At the PBE+U level, tetragonal SrGd2ZnSe5 [I4/mcm] shows a cell volume per atom of 25.5 Å³ per atom.

According to PBE, orthorhombic Ba3Ti2SnO9 [Cmmm] has a cell volume per atom of 13.5 Å³ per atom.

According to PBE, rhombohedral Hg4SSeTe2 [R3m] has a cell volume per atom of 32.8 Å³ per atom.

At the GFN1-xTB (tight binding) level, monoclinic ordered PbSe0.875Te0.125 [C2/m] (-2% biaxial strain parallel to (100)) shows a cell volume per atom of 26.1 Å³ per atom.

According to SevenNet-l3i5 (machine-learned potential), orthorhombic Au2O3 (gold(III) oxide) [Fdd2] has a cell volume per atom of 14.1 Å³ per atom. Experimentally, it has a volume of 12.95 Å³/atom (diffraction).

According to PET-OMat-S (machine-learned potential), indium antimonide-I (uniaxial strain ∥ [001]: +1%) has a cell volume per atom of 36.6 Å³ per atom. When unstrained InSb (F-43m) is measured, the volume is 34.12 Å³/atom (diffraction).

According to PET-OMat-S+D3(BJ) (machine-learned potential), tetragonal Ca5OSe4 [I4/mmm] (at 4 GPa) has a cell volume per atom of 21.9 Å³ per atom.

At the PBE level, NiAs-type MoN [P63/mmc] shows a cell volume per atom of 10.0 Å³ per atom. Experiment gives MoN (P63mc) a volume of 10.01 Å³/atom (diffraction).

At the GFN1-xTB (tight binding) level, monoclinic ordered Ge0.5Si2.5N4 [Pm] (+0.75% biaxial strain parallel to (001)) shows a cell volume per atom of 11.7 Å³ per atom.

At the PBE level, monoclinic Cd4HgZnSe6 [Cm] (at 4 GPa) shows a cell volume per atom of 26.8 Å³ per atom.

At the PET-OMat-S (machine-learned potential) level, Sr2IrCoO6 [I4/m] shows a cell volume per atom of 12.6 Å³ per atom.

At the rev-vdW-DF2 level, tetragonal NbOCl3 (niobium oxytrichloride) [P4_2/mnm] (-2.4% biaxial strain parallel to (001)) shows a cell volume per atom of 21.6 Å³ per atom. When unstrained NbOCl3 (P42/mnm) is measured, the volume is 23.40 Å³/atom (diffraction).